Calculated properties

CsKAg2ZrS4 in P2 was studied in DD-RSH-CAM, where its calculated electronic band gap equals 3.8 eV.

Within TASK, Ca2LaNbO6 in I4/m is found to have a calculated electronic band gap of 4.1 eV.

Sc2SSeTe in P21/m was studied in HSE06+D3(BJ), where its calculated electronic band gap equals 1.2 eV.

Within rSCAN, ordered In0.25Ga0.75P in P3m1 is found to have a calculated electronic band gap of 1.3 eV.

Within HSE06, Hf3LiAl2 in P4/mmm is found to have a calculated electronic band gap of 0.0 eV.

YIn5Bi2O14 in C2/m was studied in r²SCAN, where its calculated electronic band gap equals 0.9 eV.

Ti6O in P-31m was studied in HISS, where its calculated electronic band gap equals 0.0 eV.

Within HSE06, Ti2TaZn in P4/mmm is found to have a calculated electronic band gap of 0.0 eV.

Within HSE06, CaMgSi in P63mc is found to have a calculated electronic band gap of 0.0 eV. As measured, CaMgSi (Pnma) has a band gap of 0.26 eV (photoemission).

Within HSE06, wurtzite magnesium telluride in P63mc is found to have a calculated electronic band gap of 3.3 eV. Measurements on it find a band gap of 3.49 eV (β, wurtzite, direct).

Rb2AuCuSe2 in C2/m was studied in TASK, where its calculated electronic band gap equals 2.3 eV.

Within LDA, MgYNi2Si2 in P-3m1 is found to have a calculated electronic band gap of 0.0 eV.

CaHf2Pt3 in P4/mmm was studied in HSE12s+SOC, where its calculated electronic band gap equals 0.0 eV.

Within HSE06, MgCd2S3 in P-3m1 is found to have a calculated electronic band gap of 1.9 eV.

Within HSE06, MoSSe in P21/m (on the lattice of ZrSSe) is found to have a calculated electronic band gap of 0.0 eV. Measurements on MoSSe (P3m1) find a band gap of 1.96 eV (film, 1 layer, 13 K, scanning tunnelling spectroscopy).

Within HSE12, YAgSe2 in C2/m (+1% biaxial strain in the (010) plane) is found to have a calculated electronic band gap of 3.0 eV.